Simulation summary

NbTi3C2N2 in No. 166
functional: DFT (PBEsol)
shear modulus: 205 GPa
Young's modulus: 498 GPa

TaZrN3 in No. 185
functional: r2SCAN meta-GGA
energy of formation: -1.42 eV/atom

Ca3O5C in No. 140
functional: r2SCAN meta-GGA
shear modulus: 50 GPa
Young's modulus: 132 GPa

Ge3Te4 in No. 166
functional: r²SCAN+rVV10
net moment: 0.00 μB/atom

Ru8Tl8O27 in No. 5, neutral missing O atom (VO), O-rich limit
functional: r²SCAN+U
defect formation energy: 1.94 eV

BeSiN2 in Pca21
functional: r2SCAN meta-GGA
volume: 8.6 Å³/atom
experimental value: BeSiN2 (Pna21): volume = 8.36 Å³/atom (diffraction)

Fe2SrOS2 in No. 59
functional: r²SCAN+rVV10
density-of-states mass of the electrons: 6.80 mₑ
density-of-states mass of the holes: 10.09 mₑ
electrons' least distance to the next band, among the states near their edge: 0.00 eV
electron mass in the lightest direction: 4.07 mₑ
electron mass in the heaviest direction: 14.8 mₑ
distance from the electrons' edge to the other spin's: 0.00 eV

Ga9As8N in No. 1
functional: r2SCAN meta-GGA
calculated band gap: 0.33 eV

TiHfSr3BaO8 in No. 38
functional: r2SCAN meta-GGA
net moment: 0.00 μB/atom

Ti12Zr5PdPb18O54 in No. 6
functional: r2SCAN meta-GGA
density: 7.89 g/cm³
energy above competing phases: 29 meV/atom
cohesive energy: 5.72 eV/atom

perovskite lanthanum yttriate
functional: HSE06 hybrid DFT
volume: 15.2 Å³/atom

Ca2Cs3F7 in No. 139
functional: HSE06 hybrid DFT
calculated band gap: 5.87 eV

Na3LiC4O8 in No. 1
functional: r²SCAN+rVV10
volume: 10.9 Å³/atom

Os2BaSi2 in No. 139
functional: r2SCAN meta-GGA
shear modulus: 63 GPa
Young's modulus: 147 GPa

ZnSi3C2N2 in P-4m2
functional: r2SCAN meta-GGA
density: 4.08 g/cm³
energy above competing phases: 104 meV/atom
cohesive energy: 5.61 eV/atom

Zn2AuRe2SbO14 in P-31c
functional: r²SCAN+rVV10
volume: 13.3 Å³/atom

Ba4SrH4(CN2)3 in C2/m
functional: HSE06 hybrid DFT
calculated least direct gap: 4.26 eV
calculated band gap with spin-orbit coupling: 3.96 eV

W4NiS8 in No. 186, neutral missing Ni atom (VNi)
functional: r2SCAN meta-GGA
change of the net moment by a vacancy: 0.00 μB

BiPbTe2 in No. 166
functional: r²SCAN+rVV10
net moment: 0.00 μB/atom

Ca4NiFeMo2O12 in P-1
functional: r²SCAN+U
net moment: 0.00 μB/atom

Cd8GeSi3O16 in No. 21
functional: HSE06 hybrid DFT
calculated band gap: 3.07 eV

(101)-oriented Al2CTe surface in No. 122
functional: r2SCAN meta-GGA
ionization energy: 4.68 eV

Mg15Hf16WN32 in Pmm2, (111) surface
functional: r2SCAN meta-GGA
remark: may be polar
surface energy: 4.98 J/m2

SnRu2Ta2Te in No. 122
functional: r2SCAN meta-GGA
calculated least direct gap: 0.97 eV

BiLi3O4 in No. 13
functional: r²SCAN+rVV10
calculated least direct gap: 2.29 eV

K2Sb4O11 in R-3c
functional: r2SCAN meta-GGA
net moment: 0.00 μB/atom

Sn15Cd8MoMg8As31Se in No. 1
functional: r²SCAN+rVV10
remark: the magnetic order is undecided
largest atomic moment: 0.68 μB
magnetisation: 0.01 T
lead of parallel spins over the best other order: -1 meV per magnetic atom

CaNd2Os3Si9 in I4mm, neutral Nd vacancy, Nd-rich
functional: r2SCAN meta-GGA
defect formation energy: 5.08 eV

Al3CuPN5 in No. 20
functional: r2SCAN meta-GGA
shear modulus: 126 GPa
Young's modulus: 317 GPa

ZnNH2F in No. 25
functional: r²SCAN+rVV10
volume: 9.1 Å³/atom

(001)-oriented WTa2TiP4 surface in No. 25
functional: r2SCAN meta-GGA
surface energy: 2.18 J/m2

Sn2ThO4 in No. 139
functional: r²SCAN+rVV10
density: 7.74 g/cm³
energy above competing phases: 74 meV/atom
cohesive energy: 6.11 eV/atom